First-principles data

PBE+D3 run on MgZnSe2 (R3m) finished: bulk modulus = 57 GPa
MACE-MPA-0 (machine-learned potential) run on rhombohedral Pd₄Te₇Se (R3) finished: bulk modulus = 57 GPa
DFT (PBE) run on Ba2NaAgCu2O4 (P-1) finished: bulk modulus = 42 GPa
DFT (PBEsol) run on Mg2Cd2SSeTe2 (Pmm2) finished: bulk modulus = 45 GPa
MACE-MPA-0 (machine-learned potential) run on YInSi2O7 (C2) finished: bulk modulus = 136 GPa
MACE-MPA-0 (machine-learned potential) run on hexagonal In₇Bi (P6̄m2) finished: bulk modulus = 31 GPa
PET-MAD-S 1.6 (machine-learned potential) run on rock-salt ScN (Fm-3m) finished: bulk modulus = 202 GPa [lab value: bulk modulus = 221 GPa (powder, synchrotron XRD in a diamond anvil cell to 53.9 GPa)]
DFT (PBEsol) run on MgHgZnTe3 (P3m1) finished: bulk modulus = 42 GPa
DFT (PBEsol) run on trigonal ScInAlN₃ (P3m1) finished: bulk modulus = 213 GPa
GFN1-xTB (tight binding) run on Ga3Al2PAs4 (Cm) finished: bulk modulus = 62 GPa
PET-OMat-S (machine-learned potential) run on trigonal CrFeSb₂ (P3̄m1) finished: bulk modulus = 81 GPa
PET-MAD-S 1.6 (machine-learned potential) run on Ag3Pd (Pm-3m) finished: bulk modulus = 100 GPa